{"formula": "Cr3NiRh12", "sg": "P4/mmm, tetragonal", "xc": "r2SCAN", "average volume per atom [Å3/atom]": 13.4}
{"formula": "C12H16Cl3N8Rh", "sg": "P-1, triclinic", "xc": "r2SCAN+rVV10", "average volume per atom [Å3/atom]": 10.7}
{"formula": "Mg3Ni2Si4", "sg": "C2/m, monoclinic", "xc": "r2SCAN", "average volume per atom [Å3/atom]": 15.4}
{"formula": "Pt3GaSi2", "sg": "P21/m, monoclinic", "xc": "r2SCAN", "average volume per atom [Å3/atom]": 15.3}
{"formula": "Mg3MnBr8", "sg": "R-3m", "xc": "r2SCAN+U+rVV10", "average volume per atom [Å3/atom]": 26.7}
{"formula": "Ba4Pt2Zn", "sg": "Cm, monoclinic", "xc": "r2SCAN", "average volume per atom [Å3/atom]": 36.7}
{"formula": "Ba2CrNpO6", "sg": "Fm-3m", "xc": "r2SCAN+U", "average volume per atom [Å3/atom]": 14.3}
{"formula": "Cs5OCl2F", "sg": "Cmc21, orthorhombic", "xc": "r2SCAN+rVV10", "average volume per atom [Å3/atom]": 34.5}
{"formula": "NaPbCu2Br6", "sg": "C2/c, monoclinic", "xc": "r2SCAN+U+rVV10", "average volume per atom [Å3/atom]": 29.1}
{"formula": "Y6NiSb2", "sg": "P-62m, hexagonal", "xc": "r2SCAN+rVV10", "average volume per atom [Å3/atom]": 26.8}
{"formula": "Hf5FeSn3", "sg": "P63/mcm, hexagonal", "xc": "r2SCAN", "average volume per atom [Å3/atom]": 20.4}
{"formula": "LaAuInGa", "sg": "F-43m, cubic", "xc": "r2SCAN", "average volume per atom [Å3/atom]": 23.2}
{"formula": "Pt9Zn2Sn", "sg": "P4/mmm", "xc": "r2SCAN", "average volume per atom [Å3/atom]": 15.3}
{"formula": "Sr2Rh3Ge2", "sg": "Pmma, orthorhombic", "xc": "r2SCAN", "average volume per atom [Å3/atom]": 21.7}
{"formula": "π-TmBO3", "xc": "r2SCAN", "average volume per atom [Å3/atom]": 10.4, "measured": "TmBO3 (P63/mcm): volume 10.88 Å³/atom (diffraction)"}
{"formula": "RbSbP2S6", "sg": "P21, monoclinic", "xc": "r2SCAN+rVV10", "average volume per atom [Å3/atom]": 25.4}
{"formula": "TlMgPO4·6H2O", "sg": "Pmn21, orthorhombic", "xc": "r2SCAN+rVV10", "average volume per atom [Å3/atom]": 9.2}
{"formula": "La3YSe4", "sg": "Cmmm, orthorhombic", "xc": "r2SCAN+rVV10", "average volume per atom [Å3/atom]": 27.0}
{"formula": "alpha-Rb2C2O4", "xc": "r2SCAN", "average volume per atom [Å3/atom]": 16.7, "measured": "volume 16.82 Å³/atom (diffraction)"}
{"formula": "Rb6SiF12", "sg": "R-3, rhombohedral", "xc": "r2SCAN", "average volume per atom [Å3/atom]": 20.7}
{"formula": "Y3SbSe2", "sg": "P-3m1", "xc": "r2SCAN+rVV10", "average volume per atom [Å3/atom]": 25.5}
{"formula": "Li2AgIn", "sg": "F-43m, cubic", "xc": "r2SCAN", "average volume per atom [Å3/atom]": 17.5, "measured": "volume 17.74 Å³/atom (diffraction)"}
{"formula": "CuScSnTe3", "sg": "C2/m, monoclinic", "xc": "r2SCAN+rVV10", "average volume per atom [Å3/atom]": 27.0}
{"formula": "TiPd3In", "sg": "C2/c, monoclinic", "xc": "r2SCAN", "average volume per atom [Å3/atom]": 15.9}